Calculated properties

| formula | symmetry | case | functional | calculated direct gap Eg,dir [eV] | experimental value |
|---|---|---|---|---|---|
| M'-yttrium tantalate | #13 | started as P2/c | HSE | 6.020 | YTaO4 (C2/c): optical gap 5.0 eV (single crystal, absorption edge from Tauc plots of polarized transmittance) |
| CdI2-type tin(IV) selenide | - | - | revPBE+D3(BJ) | 0.825 | smallest direct gap 1.62 eV (CdI2 type (C6), direct transition, optical absorption) |
| AlIn₂N₃ | #71 | on the lattice of Sc2AlN3 | HSE | 2.965 | - |
| cubic SrF2 | Fm-3m | - | GW (G₀W₀@PBE) | 10.07 | - |